1. SnTiSr$_{2}$O$_{6}$ (#124): SevenNet-l3i5 (machine-learned potential) configurational energy (I4/m ordering taken as zero) 7.436 meV atom⁻¹
2. WC-type NbN, +0.75% isotropic strain within the (0001) plane: LDA frequency of the lowest Γ-point optical mode (negative values denote imaginary frequencies) 533.3 1/cm
3. GaMn$_{2}$CrN (#123), P4/mmm chemical order, 33% hetero-pairs: SevenNet-l3i5 (machine-learned potential) transverse acoustic velocity v$_{T}$ in polycrystalline form 3.484 km s⁻¹, Debye temperature from elastic constants 522.9 K
4. TiSnSr$_{3}$O$_{7}$ (#107): rigid-ion Morse (force field) Hill shear modulus 67.75 GPa, Hill-averaged Young's modulus 172.9 GPa, c$_{11}$ 225.6 GPa, c$_{12}$ 76.02 GPa, c$_{13}$ 83.28 GPa, c$_{33}$ 220.9 GPa
5. BrF3 (Cmc21): rev-vdW-DF2 hole effective mass m$_{h}$* harmonically averaged over directions 1.827 m_0
6. LaB6 (Pm-3m), at 2 GPa: MACE-MPA-0 (machine-learned potential) V/N 10 Å^3/atom [expt.: LaB6 (Pm-3m) at ambient pressure: volume = 10.26 Å³/atom (diffraction)]
7. Al$_{2}$GaScN$_{4}$ (#156): LDA ΔE$_{f}$ -1.5 eV/atom
8. Na$_{6}$CSe (#187): LDA near-Fermi-level density of states (DOS, window half-width ≈ 0.2 eV) 0.179 states/eV per atom